Calculated properties

Pd4Ni3 in #166, +1% isotropic strain within the (0001) plane | MACE-MPA-0 (machine-learned potential) | average volume per atom: 13.8 A^3/atom
NbWSi in P-62m | DFT-PBEsol | average volume per atom: 15.2 A^3/atom
B6P5N in #157 | GFN1-xTB (tight binding) | average volume per atom: 10.8 A^3/atom
double perovskite Ba2ScNbO6 | DFT-PBEsol | average volume per atom: 13.7 A^3/atom
GeSiO4 in #65, +0.75% uniaxial strain parallel to [100] | rigid-ion Morse (force field) | average volume per atom: 8.9 A^3/atom
TiMoCoAl in Pmmm | DFT-PBE | average volume per atom: 14.0 A^3/atom
AgIn in #187, +3% isotropic strain within the (0001) plane | DFT-PBEsol | average volume per atom: 20.6 A^3/atom
Cd6Te5Se in #157, +1.6% isotropic strain within the (0001) plane | SevenNet-l3i5 (machine-learned potential) | average volume per atom: 36.0 A^3/atom
WMoS4 in #187, +0.5% uniaxial strain parallel to [0001] | PET-OMAD-S+D3(BJ) (machine-learned potential) | average volume per atom: 16.5 A^3/atom
In5P3As2 in R3m, +1.2% biaxial strain in the (0001) plane | DFT-PBEsol | average volume per atom: 26.9 A^3/atom
Zr2Co2AsSb in #160 | PET-OMat-S (machine-learned potential) | average volume per atom: 17.8 A^3/atom
rock-salt NaF in #225 | PBE+SOC | average volume per atom: 13.1 A^3/atom; vs experiment: volume = 12.49 Å³/atom (341 K, diffraction)
SnPt3SSe7 in #156 | PBE+D3(BJ) | average volume per atom: 20.9 A^3/atom
rutile GeO2 in #136 | DFT-PBEsol | average volume per atom: 9.4 A^3/atom; vs experiment: volume = 9.23 Å³/atom (diffraction)
ScInN2 in #12 | PET-OMat-S (machine-learned potential) | average volume per atom: 12.3 A^3/atom
La2TaNbO8 in #3, +1% uniaxial strain parallel to [001] | MACE-MPA-0+D3(BJ) (machine-learned potential) | average volume per atom: 13.9 A^3/atom
BaTi2O5 in #5, -3.6% isotropic strain within the (100) plane | DFT-PBEsol | average volume per atom: 12.0 A^3/atom; vs experiment: unstrained BaTi2O5 (C2): volume = 12.70 Å³/atom (293 K, diffraction)
TaWS4 in #187 | PBE+D3(BJ) | average volume per atom: 18.1 A^3/atom
Ni2InSb in #71, pressure: 6 GPa | DFT-PBE | average volume per atom: 15.7 A^3/atom
Mo4SSe7 in #6, -1.5% isotropic strain within the (001) plane | GFN1-xTB (tight binding) (remark: doubtful: it relaxed to a cell whose proportions differ from the given one's by over 8%) | average volume per atom: 19.4 A^3/atom
Ba2IrO4 in #139, +3% uniaxial strain parallel to [100] | DFT (LDA) | average volume per atom: 14.7 A^3/atom
InBN2 in #189 | rev-vdW-DF2 | average volume per atom: 12.5 A^3/atom
Y2Sc2AlInN6 in #10 | DFT-PBEsol | average volume per atom: 12.1 A^3/atom
InGa2Sb2Bi in #156 | PET-OMAD-S (machine-learned potential) | average volume per atom: 31.6 A^3/atom